According to r2SCAN, Nb3Co2Au3 (P4mm) has an average volume per atom of 15.9 Å³ per atom. At the r2SCAN level, Sc5Hf6N12 (C2/m, no. 12) shows an average volume per atom of 11.8 Å³ per atom. Experimentally, Lu2Ge2O7 (P41212) has a volume of 12.43 Å³/atom (diffraction). According to r²SCAN+U, Lu2Ge2O7 (C2/m, no. 12) has an average volume per atom of 13.6 Å³ per atom. When ZnSnP2 (I-42d) is measured, the ionisation energy is 5.2 eV. At the r²SCAN+rVV10 level, the (11-20) surface of ZnSnP2 (R3m) shows an ionization potential (IP) of 5.11 eV. At the r²SCAN+rVV10 level, LaAsS (Pnma, no. 62) (temperature: 300) shows a max. principal κL (300 K, BTE, r2SCAN) of 6.41 W/m-K, a r2SCAN-BTE orientationally averaged lattice thermal conductivity at 300 K in the isotopically pure limit of 5.16 W/m-K, a relative weight of four-phonon processes in the scattering of heat-conducting phonons at 300 K (r2SCAN Boltzmann transport) of 4.9 %, a mean free path above which phonons carry half of the heat at 300 K (Boltzmann transport, r²SCAN) of 27.2 nm, a BTE-calculated LTC along the a axis at 300 K using r2SCAN of 5.59 W/m-K and a lattice contribution to the thermal conductivity along b at 300 K (Boltzmann transport, r2SCAN meta-GGA) of 6.41 W/m-K. According to r2SCAN, ScTiN (R-3m, no. 166) (remark: the magnetic order is undecided) has a maximum atomic magnetic moment μ_max of 0.23 μB, a saturation magnetization of 0.00 T, a Fermi-level spin polarization magnitude of 0.00 % and an energy gain of the FM state over the most stable alternative spin configuration of -2.1 meV per magnetic atom. According to r²SCAN+U, HgMoO4 (I4_1/a, no. 88) has a calculated minimum direct band gap of 2.24 eV. At the r2SCAN level, a neutral missing O atom in Li2MgO2 (P-3m1, no. 164) (O-rich) shows a defect formation energy of 7.35 eV.